Calculated properties

## S3 Sn1 Sr1 (space group Pnma, orthorhombic), (010)-oriented surface, slab thickness = 7.7 Å
PBEsol results
surface energy γ: 0.58 J m-2

## Pt1 S2 Se2 Sn1 (space group P2/m, monoclinic), neutral antisite Pt on the Se sublattice, periodic cell with 24 atoms
HSE06@PBE results
theoretical widest band gap in the vicinity of the Fermi level: 1.312 eV
theoretical gap between the highest occupied and lowest unoccupied levels: 1.312 eV

## As4 Sr3 (space group Fdd2, orthorhombic), (010)-oriented surface, slab thickness = 8.9 Å
HSE06@PBE results
theoretical minimum direct energy gap: 1.342 eV

## Ge1 Si3 W2 (space group Amm2, orthorhombic)
PBE results
remark: doubtful: it includes the strain energy of another functional's geometry
formation energy: -0.20 eV per atom

## Al2 In1 O6 Sc1 (space group Cm, monoclinic)
PBEsol results
effective mass of electrons: 0.38 m0

## rutile MgF2, (001) biaxial strain, ε∥ = +1.5%
TPSS results
theoretical widest band gap in the vicinity of the Fermi level: 7.254 eV
theoretical gap between the highest occupied and lowest unoccupied levels: 7.254 eV
experiment: unstrained MgF2 (P42/mnm): optical gap = 11.8 eV (single crystal)

## Al1 N2 Sc1 (space group P3m1, trigonal), (11-20)-oriented surface, slab thickness = 8.3 Å
HSE06 results
theoretical VBM–CBM gap: 3.13 eV

## Pt1 S1 Se1 (space group C2/m, monoclinic), Sb dopant on a Pt site (next to 2 S and 4 Se), doped with 12.5% antimony
PBE results
remark: doubtful
density of states within about 0.4 eV of the Fermi energy: 0.239 states/eV per atom

## Al1 Ga4 In1 O12 Sc2 (space group P1, triclinic)
HSE06+D3(BJ)-ATM results
remark: doubtful: it includes the strain energy of another functional's geometry
mixing enthalpy with respect to P1 Ga2ScAlO6 and P1 Ga2ScInO6: -20.41 meV/atom

## PtPdSi2 (space group P21/m), As substituting for Si (site 1 of 2), under -3% of biaxial strain in the (010) plane (on the ordered crystal's own axes), 1 in 16
PBEsol results
substitutional energy: 1.03 eV

## O4 Se1 Sn1 (space group Pnma, orthorhombic), Fe dopant on a Sn site, substituted fraction x = 1/4
PBEsol results
substitutional energy: 1.86 eV

## Ge3Si (space group P-1), neutral Ge vacancy (next to 3 Ge and 1 Si), 32-atom cell
r²SCAN results
mean radial shift ⟨Δr⟩ of the defect's first neighbours (negative if inward): -0.262 Å
largest displacement of a host atom: 0.403 Å

## wolframite InTaO4 (space group P2/c, monoclinic)
HSE06 results
theoretical VBM–CBM gap: 5.27 eV

## C40 TaSi2 (space group P6222, hexagonal)
SevenNet-l3i5 (machine-learned potential) results
mean atomic volume: 14.7 Å3/atom
experiment: volume = 14.47 Å³/atom (diffraction)

## MgZnO2 (space group P3m1), neutral Zn vacancy (site 2 of 3), 36-atom cell, from the pure elements
SevenNet-0 (machine-learned potential) results
ΔEf: 5.41 eV

## rock-salt SrS, (001)-oriented surface, slab thickness = 17.7 Å
r²SCAN results
remark: doubtful: it includes the strain energy of another functional's geometry
surface energy γ: 0.43 J m-2